First-principles data

cadmium mercury zinc selenide (Cd₂HgZnSe₄) (Cm) / PET-OMat-S (machine-learned potential) / lowest ω_opt(Γ) (< 0 if imaginary): 26.28 1/cm
ScNb₂Mn₃ intermetallic (P4/mmm), at a pressure of 8 GPa / r2SCAN meta-GGA (remark: doubtful: the cells may be in different spin or electronic states, so their differences needn't come from the stated change) / density of electronic states g(E) within roughly 0.2 eV on either side of the Fermi level: 0.752 states/eV per atom / spin polarization near the Fermi level: -68.42 % / largest on-site spin moment: 0.906 μB
platinum boride (Pt₂B) (P6₃/mmc), biaxial ε∥ = +2.25%, (0001) plane / OFR2 (remark: doubtful) / ΔE vs. the undeformed cell: 11.57 meV/atom
Y₂Ag intermetallic (I4/mcm) / r2SCAN meta-GGA / average volume per atom: 28 A^3/atom
K₃BO₃ (P6₃/m) / MACE-MPA-0+D3(BJ) (machine-learned potential) / average volume per atom: 23 A^3/atom
ordered In₀.₈Al₀.₂N (Imm2), +2.4% strain applied along the [010] axis / DFT (PBEsol) / average volume per atom: 14 A^3/atom
rhenium nitride (Re₃N) (P-6m2) / DFT (PBEsol) / enthalpy of formation: -0.1 eV per atom
Mn3Rh (Pm-3m), +2.25% biaxial strain in the (001) plane / MACE-MPA-0 (machine-learned potential) / average volume per atom: 13 A^3/atom
Ti2IrSi2 (Immm) / HISS / computed bandgap energy: 0.0 eV
hexagonal tantalum diboride, biaxial ε∥ = +1.2%, (10-10) plane / BEEF-vdW / density of electronic states g(E) within roughly 0.2 eV on either side of the Fermi level: 0.371 states/eV per atom / average vF: 8.129 10⁵ m/s / ΔE vs. the undeformed cell: 5.013 meV/atom / ⟨σ∥⟩ (tension positive): 7.397 GPa
ZnIn2GeO6 (R-3), on the lattice of ZnIn2SiO6 / vdW-DF / computed bandgap energy: 1.9 eV
calcia (P6₃/mmc), biaxial ε∥ = +0.75%, (0001) plane / r2SCAN meta-GGA / average volume per atom: 14 A^3/atom [observed: unstrained CaO (Fm-3m): volume 13.97 Å³/atom (293 K, diffraction)]